Calculated properties

SeOH2 [Pca21] (at 3 GPa) was studied in LDA, where its theoretical smallest direct gap equals 1.883 eV. NbHf2Te3SSe2 [Cm, monoclinic] was studied in HSE06+D3(BJ), where its volume equals 24.2 Å³ per atom. Ca4SbAsBr2 [I-4m2, tetragonal] was studied in HSE06, where its theoretical band gap equals 2.07 eV. ordered Mg0.25Hg0.75S [R3m, rhombohedral] (+2.4% biaxial strain in the (0001) plane) was studied in M06-SX, where its theoretical band gap equals 1.03 eV. ScNi2 [Fd-3m] was studied in LDA, where its volume equals 12.7 Å³ per atom. Experimentally, it has a volume of 13.72 Å³/atom (diffraction). Within HSE06, Y2PdZn [P4/mmm] is found to have a volume of 22.2 Å³ per atom. Within r2SCAN, the Ir-Pt-Ag compound IrPt4Ag3 [P3m1, trigonal] (+1.5% biaxial strain in the (0001) plane, other dimensions held) (remark: doubtful) is found to have a largest spin moment on one atom of 0.716 μB. the scandium indium sulfide Sc2InS [R-3m, rhombohedral] (-1.5% uniaxial strain along [1-100]) was studied in r2SCAN, where its lattice constant a equals 3.535 Å, its lattice constant c equals 22.80 Å, its density equals 4.740 g/cm³, its mean distance to the nearest neighbour equals 2.671 Å, its shortest distance from S to its first shell of neighbours equals 2.535 Å and its longest distance from S to its first shell of neighbours equals 2.546 Å.